According to r²SCAN, defect chalcopyrite cadmium aluminum selenide [I-4] has a calculated electronic band gap of 2.65 eV. As measured, CdAl2Se4 (I-4) has a band gap of 3.08 eV (13 K, optical energy gap).
At the GGA-PBE level, AgTi [C2/m] shows a calculated electronic band gap of 0.00 eV.
At the B3LYP level, the (010) surface of La2ScInO6 [P21/c] (11.7 Å film) shows a calculated electronic band gap of 4.55 eV.
At the GGA-PBEsol level, the (010) Ge2N4Sn surface [P21/m] (6.4 Å film) shows a calculated electronic band gap of 0.67 eV.